crystal & symmetry & case & theory & result & experiment \\
\hline
RhTaGe & Pnma & - & PBEsol & computed VBM–CBM gap 0.0 eV & - \\
CsCl2 & I4/mmm & - & G0W0 from r²SCAN, before the exciton & computed G₀W₀ quasiparticle gap (excitonic effects neglected) 4.63 eV & - \\
Li2BaSrP2O8 & P-3 & - & r2SCAN & ρ_calc 3.90 g/cm^3; E_compound − E_competing phases 6 meV per atom; atomisation energy per atom 5.54 eV/atom & - \\
Ni2LaSi5 & P4mm & - & r2SCAN & mean atomic volume 15 A^3/atom & - \\
Ag3PdMg2Gd2 & Pn-3m & - & PBE & maximum local magnetic moment 7.01 μ_B; saturation magnetic polarisation J_s 0.00 T; abs((N_↑ − N_↓)/(N_↑ + N_↓)) at E_F 0.0 %; ferromagnetic stabilization energy relative to the lowest competing magnetic order -5 meV per magnetic atom & - \\
ZrMn2Si4O12 & P4/nbm & - & r²SCAN+U+rVV10 & net spin moment 0.0 μB per atom & - \\
Zn2Hg2OF6 & Fd-3m & - & DD-r²SCANH with spin-orbit coupling & computed VBM–CBM gap 3.7 eV & - \\
AlKTe2 & P2_1/c & - & r²SCAN+rVV10 & computed VBM–CBM gap 2.6 eV & - \\
Li6Ge2O7 & C2/c & - & r2SCAN & computed VBM–CBM gap 2.7 eV & - \\
Co5Se4I2 & P-4m2 & - & HSE06 & computed direct gap E_g^dir 2.49 eV & - \\
Zr3GeB4 & P-6m2 & - & PBE & net spin moment 0.0 μB per atom & - \\
In2ZnSe4 & P-42m & - & r²SCAN+rVV10 & mean atomic volume 27 A^3/atom & In2ZnSe4 (I-4): volume 26.60 Å³/atom (diffraction) \\
Na2PdC2 & P4/mmm & - & HSE06 & computed VBM–CBM gap 0.0 eV & Na2PdC2 (P-3m1): smallest direct gap 2.09 eV (powder, diffuse reflectance) \\
YLuLi2O4 & Pc & - & HSE06 & net spin moment 0.0 μB per atom & - \\
Al2HgSe4 & I-42m & - & HSEsol & mean atomic volume 25 A^3/atom & Al2HgSe4 (I-4): volume 24.99 Å³/atom (diffraction) \\
Co2SrKO4 & I-4 & - & r²SCAN+U & ρ_calc 4.50 g/cm^3; E_compound − E_competing phases 57 meV per atom & - \\
NaTaCl6 & P312 & - & HSE06 & computed direct gap E_g^dir 4.05 eV & - \\
AlCoY & Cmcm & spin-paired calculation & r2SCAN & formation energy from the elements -0.3 eV/atom & - \\
α-AlLiO2 & - & - & r2SCAN & incompressibility 156 GPa & - \\
CuLi5Se3 & Imm2 & - & r2SCAN & r2SCAN electronic dielectric constant 4.84 & - \\
PdRb2F4 & P4/mmm & - & r2SCAN & computed VBM–CBM gap 2.1 eV & - \\
OsLa2NaO6 & P2_1/c & - & PBE & ρ_calc 7.05 g/cm^3; E_compound − E_competing phases -4 meV per atom; atomisation energy per atom 6.06 eV/atom & - \\
Co2YCaO6 & Amm2 & - & r2SCAN & ρ_calc 5.73 g/cm^3; atomisation energy per atom 5.53 eV/atom; D(E_F) 0.103 per eV per atom & - \\
InEu2Li & Fm-3m & - & r2SCAN & ρ_calc 5.72 g/cm^3; atomisation energy per atom 2.42 eV/atom; D(E_F) 0.886 per eV per atom & - \\
BaSr2SiO5 & I4/mcm & - & r2SCAN & incompressibility 94 GPa & - \\
BiDyBa2O6 & Fm-3m & - & PBE & formation energy from the elements -2.4 eV/atom & - \\
Mn2SiO4 & Fddd & element: Mn & PBEsol+U+V & average linear-response Hubbard U 6.27 eV; linear-response inter-site V averaged over the ligands 0.68 eV; d character of the VBM (PBEsol+U+V) 27 % & - \\
rhombohedral AlBiO3 & - & - & PBE & mean atomic volume 11 A^3/atom & - \\
Ti2NbRu & P4/mmm & - & r2SCAN & net spin moment 0.0 μB per atom & - \\
LiCu2IO6 & C2/m & - & r2SCAN & maximum local magnetic moment 0.66 μ_B; saturation magnetic polarisation J_s 0.00 T; ferromagnetic stabilization energy relative to the lowest competing magnetic order -13.9 meV per magnetic atom & - \\
Au3V & P4/mmm & - & LDA & formation energy from the elements 0.0 eV/atom & - \\
VAl3O6 & R-3 & - & r²SCAN+U & ρ_calc 4.25 g/cm^3; E_compound − E_competing phases 17 meV per atom & - \\